DFT results

AlBNNi (P4/nmm) by PBEsol => volume 9 Å³ per atom
B1 FNa by LDA => volume 11 Å³ per atom; vs lab value: volume 12.44 Å³/atom (303 K, diffraction)
hcp Mg (P63/mmc), under an applied pressure of 1 GPa by MEAM (force field) => lowest optical phonon at the zone centre (negative if imaginary) 142.3 cm⁻¹
K4ZnAs2 (R-3m), -1% biaxial strain in the (0001) plane by PBEsol => lowest optical phonon at the zone centre (negative if imaginary) 38.62 cm⁻¹, mean lattice thermal conductivity at 300 K 1.193 W/(m K), lattice thermal conductivity across the c axis at 300 K 1.298 W/(m K), lattice thermal conductivity along the c axis at 300 K 0.984 W/(m K), mean lattice thermal conductivity at 300 K with a single isotope of each element 1.197 W/(m K)
TiWN (P3m1) by LDA (remark: doubtful: it includes the strain energy of another functional's geometry) => formation energy -1.2 eV per atom
MgS (Fm-3m), in the MgSe lattice by GW (G0W0@PBE) => computed band gap 3.8 eV
c-AsB, under an applied pressure of 6 GPa by GFN1-xTB (tight binding) => hole mass (harmonic mean over directions) 0.203 m_e
β-LiAl (Fd-3m), +1.5% uniaxial strain along [111] by r2SCAN => density of states within about 0.2 eV of the Fermi level 0.135 states/eV per atom, Drude plasma energy (mean over directions) 2.589 eV, Drude plasma energy (along c) 2.998 eV, resistivity times mean free path, ρλ (mean over directions) 43.83 10⁻¹⁶ Ω m², resistivity times mean free path, ρλ (in the basal plane) 54.83 10⁻¹⁶ Ω m², resistivity times mean free path, ρλ (along c) 31.28 10⁻¹⁶ Ω m²